Simulation summary

rock-salt SrO, external pressure of 9 GPa / PET-OMAD-S (machine-learned potential) / volume: 15 Å³ per atom; vs observed: SrO (Fm-3m) at ambient pressure: volume = 14.99 Å³/atom (diffraction)
alpha-Sn [Fd-3m], +1.5% biaxial strain in the (001) plane / PET-OMAD-S (machine-learned potential) / volume: 35 Å³ per atom; vs observed: unstrained Sn (Fd-3m): volume = 34.19 Å³/atom (diffraction)
C15 CaAl2 [Fd-3m] / DFT (LDA) / volume: 20 Å³ per atom; vs observed: volume = 21.49 Å³/atom (diffraction)
SrZn5 [P6/mmm, hexagonal] / PET-OMAD-S (machine-learned potential) / volume: 18 Å³ per atom; vs observed: SrZn5 (Pnma): volume = 19.59 Å³/atom (diffraction)
diamond-cubic Ge [Fd-3m, cubic] / rSCAN / volume: 23 Å³ per atom; vs observed: volume = 22.63 Å³/atom (diffraction)
cubic BN / PET-OMat-S (machine-learned potential) / volume: 6 Å³ per atom; vs observed: volume = 5.91 Å³/atom (diffraction)
Al [Fm-3m] / DFT-PBEsol / volume: 16 Å³ per atom; vs observed: volume = 16.60 Å³/atom (diffraction)
ScCu2Si2 [I4/mmm, tetragonal] / PET-OMAD-S (machine-learned potential) / volume: 14 Å³ per atom
NiB [Pnma, orthorhombic] / PET-OMAD-S (machine-learned potential) / volume: 8 Å³ per atom; vs observed: NiB (Cmcm): volume = 8.02 Å³/atom (diffraction)
ZrSi2N3 [P-3m1, trigonal] / DFT-PBEsol / volume: 9 Å³ per atom
GaBPSb [P3m1], -1.5% uniaxial strain along [0001] / DFT-PBEsol / volume: 19 Å³ per atom
zinc-blende CdTe [F-43m, cubic], under biaxial strain of +2.4% in the (001) plane / DFT-PBE / volume: 37 Å³ per atom; vs observed: unstrained CdTe (F-43m): volume = 34.01 Å³/atom (diffraction)
BeCdZnTe3 [P3m1] / DFT-PBE / volume: 29 Å³ per atom
AlB2-type ZrB2 [P6/mmm, hexagonal], external pressure of 7.5 GPa / DFT (LDA) / volume: 10 Å³ per atom; vs observed: ZrB2 (P6/mmm) at ambient pressure: volume = 10.18 Å³/atom (diffraction)
rock-salt CsBr / PET-OMAD-S (machine-learned potential) / volume: 46 Å³ per atom
BeTe [F-43m, cubic], under uniaxial strain of +1% in the [111] direction / GFN1-xTB (tight binding) / volume: 22 Å³ per atom